We ran r²SCAN on orthorhombic InS6Sr2V [Pmm2] (at 4 GPa) and found that its computed band gap Eg is 0.00 eV.

When B20 RuGe [P213] is calculated with BLYP (remark: doubtful: the gap is so narrow that the bands may be crossed or inverted), the computed band gap Eg is 0.04 eV. When RuGe (P213) is measured, the band gap is 0.15 eV (B20 cubic, ceramic, electrical resistivity).

When orthorhombic ordered Sn0.5Ge0.5S [Pmc21] (on the lattice of SnGeSe2) is calculated with HSE, the computed band gap Eg is 2.06 eV.

When cubic BiO6Pb2Ta [Fm-3m] is calculated with HSE06@PBE, the computed band gap Eg is 1.61 eV.